First-principles data

SiCl3 [R-3], at 6 GPa
functional: rVV10
remark: without LO-TO splitting
top zone-centre optical mode: 631 1/cm

tungsten diphosphide [Cmc2₁, #36], +2% (001) biaxial strain, out-of-plane dimension fixed
functional: r²SCAN
remark: without LO-TO splitting
top zone-centre optical mode: 522 1/cm
experimental value: unstrained WP2 (Cmc21): highest zone-centre phonon 550 cm⁻¹ (single crystal, Raman scattering)